DFT results

aluminum phosphate (No. 84) | DFT (r2SCAN) | volume per atom 15.8 A^3/atom; vs measured: AlPO4 (P3121): volume 12.86 Å³/atom (diffraction)
InRhTiO5 (No. 14) | DFT (r2SCAN) | volume per atom 11.1 A^3/atom
Cs3MgInSn3 (No. 11) | DFT (r2SCAN) | volume per atom 46.7 A^3/atom
Ga2B3 (No. 164) | DFT (r2SCAN) | volume per atom 12.2 A^3/atom